| Compound | Symmetry | Case | Theory | Remark | Result | experimental value |
|---|---|---|---|---|---|---|
| ordered SnS₁.₅Se₀.₅ | P3m1, #156 | - | GLLB-SC | - | electron effective mass 0.38 m_0 | - |
| CaZn₃O₄ | Amm2, #38 | - | GGA-PBE | - | V/N 13.7 Å3/atom | - |
| wurtzite AlN | P6₃mc, #186 | - | HSEsol | - | calculated electronic band gap 5.81 eV | band gap 6.2 eV (2H, direct) |
| ordered Sn₀.₅Si₁.₅Ge₃Pb | P31m, #157 | ε_biax = -2.4% in the (0001) plane | DFT-LDA | - | mean in-plane stress σ_∥ (positive = tensile) -3.639 GPa | - |
| Mg2SSe | R-3m | - | HSE06@PBE | - | calculated min. direct gap 3.774 eV | - |
| Nb₃Co₃Ge₂Si | P6̄2m, #189 | ε_biax = -3% in the (101̄0) plane | PET-OMat-S (machine-learned potential) | - | V/N 13.7 Å3/atom | - |
| Hf₅Al₂C₃ | R3̄m, #166 | ε_biax = +1% in the (0001) plane | GGA-PBE | - | N(E) within ~0.2 eV of E_F 0.267 states/eV per atom; E_strained − E_unstrained 3.206 meV atom⁻¹; mean in-plane stress σ_∥ (positive = tensile) 3.425 GPa | - |
| GaBNP | P3m1, #156 | - | rev-vdW-DF2 | - | V/N 13.3 Å3/atom | - |
| Sr2FeTaO6 | P4/mmm | +1% uniaxial strain along [100] | r²SCAN | - | N(E) within ~0.2 eV of E_F 0.139 states/eV per atom; spin polarization P close to the Fermi level -66.27 %; max. atomic spin moment m_s 4.000 Bohr magnetons; E_strained − E_unstrained 1.113 meV atom⁻¹; uniaxial stress (+ tensile, − compressive) 3.006 GPa | - |
| BiSbSTe₂ | - | 2D form, biaxial in-plane strain ε = -1% | revPBE | - | E_strained − E_unstrained 1.655 meV atom⁻¹; mean normal membrane stress (tension positive) -0.825 N/m | - |
| orthorhombic tridymite (SiO2) | C2221 | +3% uniaxial strain along [010] | PBE+D4 | doubtful | direction-averaged hole mass m_h (harmonic mean) 2.993 m_0 | - |
| Nowotny–Juza LiZnN | - | ε_biax = +1.6% in the (110) plane | GW (G0W0 from PBE) | - | calculated min. direct gap 1.221 eV | unstrained LiZnN (F-43m): band gap 1.91 eV (at an unstated temperature) |
| TiTaVSi6 | P2 | - | r²SCAN | - | V/N 13.7 Å3/atom | - |
| Ge₂Bi₂Se₂Te₃ | Cm, #8 | - | PET-OMat-S (machine-learned potential) | - | V/N 31.8 Å3/atom | - |
| WTe₂ | - | 2D form | LAK | - | VBM depth below vacuum 4.71 eV | - |
| Fe5GeSi2 | Pbam | - | GGA-PBE | - | magnetization M 0.57 μB per atom | - |
| Al₃PAs₂ | Imm2, #44 | - | GGA-PBE | - | direction-averaged hole mass m_h (harmonic mean) 0.269 m_0; VRH shear modulus G 42.14 GPa; Young's modulus (Voigt–Reuss–Hill average) 105.8 GPa; Poisson's ratio (Voigt–Reuss–Hill average) 0.256; H_V (empirical estimate) 6.363 GPa | - |
| Ag2InVO5 | P4mm | - | GGA-PBE | doubtful | N(E) within ~0.2 eV of E_F 0.201 states/eV per atom | - |
| ordered Ga₀.₅Al₀.₅As | Pmc2₁, #26 | - | HSE06@PBE | - | calculated electronic band gap 1.75 eV | - |
| shandite-type Co₃In₂S₂ | - | +2.25% [0001]/[112̄0] shear strain | SevenNet-0 (machine-learned potential) | - | E_strained − E_unstrained 0.923 meV atom⁻¹; shearing stress (τ) 0.825 GPa | - |
| ZrCl₄ | P2/c, #13 | - | r2SCAN+D3(BJ) | - | lattice constant a 6.313 Å; b-axis lattice constant 7.350 Å; lattice parameter c 6.220 Å; density 2.838 g cm⁻³; mean NN distance 2.393 Å; ∠(a, c) of the conventional cell 109.1 ° | a = 6.361, b = 7.407, c = 6.256 Å (X-ray diffraction, on the paper's own axes), density 2.8 g/cm³ (monoclinic) |
| Ge₃Si₁₁ | R3m, #160 | +1% [0001] uniaxial strain, lateral dimensions fixed | PBE0 | - | calculated min. direct gap 2.466 eV | - |
| tetragonal perovskite BaTiO₃ | - | - | GGA-PBEsol | - | density 6.102 g cm⁻³; mean NN distance 2.083 Å; lattice constant a 3.957 Å; lattice parameter c 4.053 Å; average Ba-site bond length (8 nearest neighbors) 2.789 Å | density 5800 kg/m³ (literature input to plate model), a = 3.989, c = 4.029 Å (tetragonal perovskite type) |
| CrNbCSi | R3m, #160 | - | MACE-MPA-0 (machine-learned potential) | - | VRH shear modulus G 69.69 GPa; Young's modulus (Voigt–Reuss–Hill average) 183.3 GPa; elastic modulus C11 242.4 GPa; elastic modulus C12 117.4 GPa; elastic modulus C13 124.4 GPa; elastic modulus C33 271.6 GPa | - |